SevenNet-0 (machine-learned potential) run on PtWS2Te2 (space group P3m1) (remark: doubtful: it includes the strain energy of another functional's geometry) finished: heat of formation = -0.43 eV per atom
DFT (PBEsol) run on B1 Ni4 Y1 (space group P6/mmm, #191), -1.5% uniaxial strain along [11-20] finished: average strain perpendicular to the loading direction = 0.411 %
DFT (r2SCAN) run on Al1 I3, atomically thin sheet, +2% biaxial strain in its plane finished: total energy per atom referenced to zero strain = 4.998 meV/atom, average in-plane stress (tensile positive) = 0.736 N/m
DFT (r2SCAN) run on O4 Ru1 W1 (space group Cmmm, #65), -2.25% biaxial strain in the (100) plane finished: DOS within ~0.2 eV of EF = 0.377 states/eV per atom, total energy per atom referenced to zero strain = 24.26 meV/atom, mean in-plane stress σ∥ (positive = tensile) = -15.96 GPa
hybrid DFT (HSE06) run on Hf1 O4 Zr1 (space group I4̄m2, #119) finished: theoretical VBM–CBM gap = 5.75 eV
DFT (r2SCAN) run on Al1 Nb2 O8 Sc1 (space group C222, #21) finished: distance from Sc to its farthest first-shell neighbor = 2.107 Å
rigid-ion Morse (force field) run on Ba2 O6 Ti1 Zr1 (space group P4mm, #99), -3% biaxial strain in the (110) plane (remark: doubtful) finished: total energy per atom referenced to zero strain = 25.92 meV/atom, mean in-plane stress σ∥ (positive = tensile) = -10.71 GPa
DFT-LDA run on As1 Bi2 O8 P1 (space group C2, #5) finished: theoretical VBM–CBM gap = 3.24 eV
PET-MAD-S 1.6 (machine-learned potential) run on Li2CuBi (space group Fm-3m) finished: lowest optical-branch frequency at the BZ center (negative for an imaginary mode) = -36.23 cm⁻¹
MACE-MPA-0+D3(BJ) (machine-learned potential) run on MgCd2Zn3O6 (space group Cm) finished: volume per atom = 13.4 Å3/atom
vdW-DF-C09 run on Ge1 Sb2 Se4 (space group R3m, #160) finished: heat of formation = -0.28 eV per atom
DFT (r2SCAN) run on TaNb5N6 (space group P-6m2) finished: length of lattice vector a = 2.951 Å, cell parameter along the c axis = 17.28 Å, density = 9.301 g/cc, mean nearest-neighbour distance = 2.228 Å
PBE+D3(BJ) run on CuInNF (space group R3m) finished: DOS within ~0.2 eV of EF = 0.226 states/eV per atom, mean Fermi velocity ⟨vF⟩ = 1.922 10⁵ m/s
DFT (PBE) run on anatase TiO₂ finished: volume per atom = 11.7 Å3/atom [experiment: volume = 11.37 Å³/atom (298 K, diffraction)]
DFT (PBEsol) run on Au2 S1 (space group Pn3̄m, #224), at 3 GPa finished: length of lattice vector a = 5.214 Å, density = 9.980 g/cc, volume change = -3.393 % [experiment: Au2 S1 (Cu2O type, Pn-3m) at ambient pressure: a = 5.02 Å (metastable compound); Au2 S1 (cubic, Pn-3m) at ambient pressure: density = 11 g/cm³ (298 K)]
DFT (PBE) run on Bi1 Br12 Cs4 Nb1 (space group R3̄m, #166), on the lattice of Cs4BiNbI12 (remark: doubtful) finished: me* = 6.29 mₑ
MACE-MPA-0 (machine-learned potential) run on Si finished: Hill shear modulus = 49.17 GPa, E_VRH = 124.0 GPa, c11 = 127.3 GPa, c12 = 65.86 GPa, c44 = 67.38 GPa, VRH Poisson's ratio = 0.261 [experiment: shear modulus = 64.1 GPa, Young's modulus = 160 GPa (298 K), C11 = 166 GPa (diamond, single crystal, pure), C12 = 64.4 GPa (diamond, single crystal, 298 K), C44 = 79.56 GPa (cubic, single crystal), Poisson's ratio = 0.28 (cubic)]
DFT (PBE) run on Mg1 O3 Sn1 (space group Pm3̄m, #221) finished: B0 = 155 GPa
DFT (PBEsol) run on Cd1 Hg1 Se3 Zn1 (space group C222₁, #20) finished: volume per atom = 26.4 Å3/atom
SevenNet-0 (machine-learned potential) run on As2 O2 Sr2 Zn3 (space group I4/mmm, #139) finished: lowest optical-branch frequency at the BZ center (negative for an imaginary mode) = 34.43 cm⁻¹
DFT (r2SCAN) run on O5 V1 W1 (space group I4mm, #107) finished: DOS within ~0.2 eV of EF = 0.318 states/eV per atom
PBEsol+D3 run on Al1 Cl3 (space group C2/m, #12), -2% biaxial strain in the (001) plane finished: total energy per atom referenced to zero strain = 6.931 meV/atom, mean in-plane stress σ∥ (positive = tensile) = -2.233 GPa
DFT-LDA run on Rb2 Te1 (space group P6₃/mmc, #194), at 4.5 GPa (remark: without LO-TO splitting) finished: ω_max(Γ) = 146 cm⁻¹
MACE-MPA-0 (machine-learned potential) run on SiGe (space group Pmma), -1.2% biaxial strain in the (100) plane finished: total energy per atom referenced to zero strain = 3.293 meV/atom, mean in-plane stress σ∥ (positive = tensile) = -2.050 GPa